DFT results

PET-MAD-S 1.6 (machine-learned potential) run on foordite (SnNb2O6), biaxially strained by +3% in the (001) plane finished: volume = 13.5 Å³ per atom; vs experiment: unstrained SnNb2O6 (C2/c): volume = 12.87 Å³/atom (diffraction)
DFT (PBEsol) run on La2Er2In2O [I4/mmm, #139] finished: formation energy = -1.21 eV per atom
PET-OMat-S (machine-learned potential) run on BaLa4Y4 [I4/mmm, #139] finished: formation energy = 0.10 eV per atom
r2SCAN meta-GGA run on HfN [P-62m, #189], biaxially strained by +1.5% in the (0001) plane finished: energy relative to the unstrained cell = 8.800 meV/atom, mean in-plane stress, positive in tension = 7.448 GPa
r2SCAN meta-GGA run on MgHf3Pt2 [P4/mmm, #123] finished: elastic constant C33 = 174.5 GPa, elastic constant C44 = 49.17 GPa, Poisson's ratio (Hill average) = 0.358, longitudinal speed of sound in a polycrystal = 3.768 km/s, transverse speed of sound in a polycrystal = 1.772 km/s, elastic Debye temperature = 223.6 K
M06-2X run on Mg2Mn2S3Se [Cm], +3% uniaxial strain along [001] finished: largest spin moment on one atom = 4.556 μB
HSE06 hybrid DFT run on AuGe4GaSb4 [P2, #3], under 3 GPa pressure finished: computed band gap = 0.00 eV
DFT (PBEsol) run on UCo2Ni2In [C222_1, #20] finished: volume = 13.6 Å³ per atom
DFT-LDA run on PbSiP2 [I-42d, #122], lattice fixed to that of CdSiP2 finished: density of states within about 0.2 eV of the Fermi level = 0.277 states/eV per atom
DFT (PBEsol) run on Mn3Cu5 [P2/m, #10] finished: density of states within about 0.4 eV of the Fermi level = 0.788 states/eV per atom, shear modulus (Hill average) = 63.00 GPa, Young's modulus (Hill average) = 164.5 GPa, largest spin moment on one atom = 3.233 μB, Poisson's ratio (Hill average) = 0.306, longitudinal speed of sound in a polycrystal = 5.143 km/s
r2SCANh run on SnPt2S4Se2 [P3m1], +1.5% biaxial strain in the (0001) plane finished: computed band gap = 1.15 eV
PET-OMat-S (machine-learned potential) run on Be3Hg5S7Se [P3m1] finished: bulk modulus = 55 GPa